First-principles data

r2SCAN meta-GGA predicts that NaAsS$_2$ (space group R$\bar{3}$) has an average volume per atom of 24.6 Å^3/atom. When NaAsS2 (P21/c) is measured, the volume is 23.13 Å³/atom (diffraction).
r2SCAN meta-GGA predicts that the (100) surface of calcium aluminum arsenide (Ca$_3$AlAs$_3$) (space group Pnma) has a surface energy σ of 0.54 J m⁻².